Cs5Rb2Ni2F11 in I4mm
functional: r²SCAN
largest site-resolved magnetic moment: 1.69 Bohr magnetons
saturation magnetization: 0.00 T
lowest energy among non-FM spin configurations, referenced to FM: -75 meV per magnetic atom

LiV3O4 (lithium vanadium oxide) in P21, no. 4
functional: r²SCAN+U
largest site-resolved magnetic moment: 2.11 Bohr magnetons
saturation magnetization: 0.00 T
lowest energy among non-FM spin configurations, referenced to FM: -241 meV per magnetic atom

CoF3He in I4/mcm, no. 140
functional: HSE
largest site-resolved magnetic moment: 3.17 Bohr magnetons
saturation magnetization: 0.00 T
lowest energy among non-FM spin configurations, referenced to FM: -175 meV per magnetic atom

SrN2 in Pa-3
functional: GGA-PBE
largest site-resolved magnetic moment: 0.31 Bohr magnetons
saturation magnetization: 0.00 T
lowest energy among non-FM spin configurations, referenced to FM: -50 meV per magnetic atom

Gd3O3Sb in C2/m, no. 12
functional: r²SCAN
remark: the magnetic order is undecided
largest site-resolved magnetic moment: 6.86 Bohr magnetons

Co6ZnGa intermetallic in Fm-3m, no. 225
functional: r²SCAN
largest site-resolved magnetic moment: 1.85 Bohr magnetons
saturation magnetization: 1.32 T
magnitude of the spin polarisation of the Fermi-level density of states: 65 %
lowest energy among non-FM spin configurations, referenced to FM: 67 meV per magnetic atom

Li3FeO4 (lithium iron oxide) in Pmn21, no. 31
functional: r²SCAN+U
largest site-resolved magnetic moment: 2.37 Bohr magnetons
saturation magnetization: 0.00 T
lowest energy among non-FM spin configurations, referenced to FM: -2 meV per magnetic atom

MgMn2Ga4 intermetallic in P4/mbm, no. 127
functional: r²SCAN
remark: the magnetic order is undecided
largest site-resolved magnetic moment: 3.46 Bohr magnetons
saturation magnetization: 0.00 T
magnitude of the spin polarisation of the Fermi-level density of states: 0.0 %
lowest energy among non-FM spin configurations, referenced to FM: -15 meV per magnetic atom

NaMnSiO4 in Pnma
functional: r²SCAN+U+rVV10
largest site-resolved magnetic moment: 3.30 Bohr magnetons
saturation magnetization: 0.63 T
lowest energy among non-FM spin configurations, referenced to FM: 2 meV per magnetic atom

TiCrP (titanium chromium phosphide) in Pnma, no. 62
functional: r²SCAN
largest site-resolved magnetic moment: 2.11 Bohr magnetons
saturation magnetization: 0.00 T
magnitude of the spin polarisation of the Fermi-level density of states: 0.0 %
lowest energy among non-FM spin configurations, referenced to FM: -117 meV per magnetic atom

VO (vanadium oxide) in P-62m, no. 189
functional: HSE
largest site-resolved magnetic moment: 1.97 Bohr magnetons
saturation magnetization: 0.00 T

FeTi2O5 (iron titanium oxide) in Cmcm, no. 63
functional: r²SCAN+U
largest site-resolved magnetic moment: 3.40 Bohr magnetons
saturation magnetization: 0.00 T
lowest energy among non-FM spin configurations, referenced to FM: -13 meV per magnetic atom

La6CoSi3 (lanthanum cobalt silicide) in C2/m, no. 12
functional: r²SCAN
largest site-resolved magnetic moment: 1.31 Bohr magnetons
saturation magnetization: 0.00 T
magnitude of the spin polarisation of the Fermi-level density of states: 0.0 %
lowest energy among non-FM spin configurations, referenced to FM: -6 meV per magnetic atom

Ni3(SeO3)3·H2O in P-1, no. 2
functional: r²SCAN+U
remark: the magnetic order is undecided
largest site-resolved magnetic moment: 1.72 Bohr magnetons
saturation magnetization: 0.00 T
lowest energy among non-FM spin configurations, referenced to FM: -8 meV per magnetic atom
experiment: ordered moment = 2 μB (triclinic selenite hydrate, for Ni, 2 K, neutron powder diffraction)

Mg3V2O5 (magnesium vanadium oxide) in R3m, no. 160
functional: r²SCAN+U
largest site-resolved magnetic moment: 2.15 Bohr magnetons
saturation magnetization: 0.00 T
lowest energy among non-FM spin configurations, referenced to FM: -441 meV per magnetic atom

Na2Co(SeO4)2·2H2O in P-1, no. 2
functional: r²SCAN+U
largest site-resolved magnetic moment: 2.62 Bohr magnetons
saturation magnetization: 0.00 T
lowest energy among non-FM spin configurations, referenced to FM: -2 meV per magnetic atom

Mn2SiO4 in Fd-3m
functional: r²SCAN+U
largest site-resolved magnetic moment: 4.22 Bohr magnetons
saturation magnetization: 0.00 T
lowest energy among non-FM spin configurations, referenced to FM: -75.7 meV per magnetic atom
experiment: Mn2SiO4 (tephroite, Pnma): ordered moment = 4.33 μB (single crystal, for Mn, 20 K, M2 site, antiferromagnetic component, in applied magnetic field, polarized neutron diffraction)

MnGa2 in I4/mmm
functional: r²SCAN
largest site-resolved magnetic moment: 3.29 Bohr magnetons
saturation magnetization: 0.84 T
magnitude of the spin polarisation of the Fermi-level density of states: 12 %
lowest energy among non-FM spin configurations, referenced to FM: 54 meV per magnetic atom

AuIrF7 in C2/c
functional: GGA-PBE
largest site-resolved magnetic moment: 0.83 Bohr magnetons
saturation magnetization: 0.00 T
magnitude of the spin polarisation of the Fermi-level density of states: 0.0 %
lowest energy among non-FM spin configurations, referenced to FM: -4 meV per magnetic atom

BaPbCu2F8 in I422
functional: r²SCAN
largest site-resolved magnetic moment: 0.75 Bohr magnetons
saturation magnetization: 0.00 T
lowest energy among non-FM spin configurations, referenced to FM: -1 meV per magnetic atom

Fe2Mo3O8 (iron molybdenum oxide) in Cm, no. 8
functional: r²SCAN+U
largest site-resolved magnetic moment: 3.43 Bohr magnetons
saturation magnetization: 0.00 T
lowest energy among non-FM spin configurations, referenced to FM: -13 meV per magnetic atom
experiment: Fe2Mo3O8 (hexagonal polar, P63mc): ordered moment = 4.61 μB (for Fe, 1.7 K, neutron powder diffraction)

LiCoF4 in P21/c
functional: r²SCAN+U
largest site-resolved magnetic moment: 3.09 Bohr magnetons
saturation magnetization: 0.00 T
lowest energy among non-FM spin configurations, referenced to FM: -54 meV per magnetic atom
experiment: ordered moment = 3.62 μB (for Co, 2 K, neutron powder diffraction)

TaMnCo2B6 (tantalum manganese cobalt boride) in Amm2, no. 38
functional: r²SCAN
largest site-resolved magnetic moment: 2.99 Bohr magnetons
saturation magnetization: 0.00 T
magnitude of the spin polarisation of the Fermi-level density of states: 0.0 %
lowest energy among non-FM spin configurations, referenced to FM: -42 meV per magnetic atom

Br4F2Rb2Ru in I4/mmm, no. 139
functional: r²SCAN+rVV10
largest site-resolved magnetic moment: 1.15 Bohr magnetons
saturation magnetization: 0.00 T
lowest energy among non-FM spin configurations, referenced to FM: -2 meV per magnetic atom

VS (vanadium sulfide) in Cmcm, no. 63
functional: r²SCAN+D4
largest site-resolved magnetic moment: 2.21 Bohr magnetons
saturation magnetization: 0.00 T
lowest energy among non-FM spin configurations, referenced to FM: -352 meV per magnetic atom

NaNiS2 (sodium nickel sulfide) in R3m, no. 160
functional: r²SCAN
largest site-resolved magnetic moment: 0.87 Bohr magnetons
saturation magnetization: 0.17 T
magnitude of the spin polarisation of the Fermi-level density of states: 100 %
lowest energy among non-FM spin configurations, referenced to FM: 14 meV per magnetic atom

KAgFe2Te4 (potassium silver iron telluride) in P2, no. 3
functional: r²SCAN
largest site-resolved magnetic moment: 3.42 Bohr magnetons
saturation magnetization: 0.00 T
lowest energy among non-FM spin configurations, referenced to FM: -303 meV per magnetic atom

Ag2Mn3O8 in R-3m
functional: r²SCAN+U
largest site-resolved magnetic moment: 2.72 Bohr magnetons
saturation magnetization: 0.55 T
magnitude of the spin polarisation of the Fermi-level density of states: 74 %
lowest energy among non-FM spin configurations, referenced to FM: 54 meV per magnetic atom

CsCoS2 in Cmce
functional: r²SCAN
largest site-resolved magnetic moment: 2.09 Bohr magnetons
saturation magnetization: 0.00 T
lowest energy among non-FM spin configurations, referenced to FM: -286 meV per magnetic atom

F2MnO in I4/mcm, no. 140
functional: r²SCAN+U
largest site-resolved magnetic moment: 2.87 Bohr magnetons
saturation magnetization: 0.68 T
magnitude of the spin polarisation of the Fermi-level density of states: 100 %
lowest energy among non-FM spin configurations, referenced to FM: 110.7 meV per magnetic atom

NaFeS2 (sodium iron sulfide) in I-42d, no. 122
functional: GGA-PBEsol
largest site-resolved magnetic moment: 2.73 Bohr magnetons
saturation magnetization: 0.00 T
lowest energy among non-FM spin configurations, referenced to FM: -225 meV per magnetic atom

MnNbO4 (manganese niobium oxide) in C2/m, no. 12
functional: r²SCAN+U
largest site-resolved magnetic moment: 3.33 Bohr magnetons
saturation magnetization: 0.00 T
lowest energy among non-FM spin configurations, referenced to FM: -2 meV per magnetic atom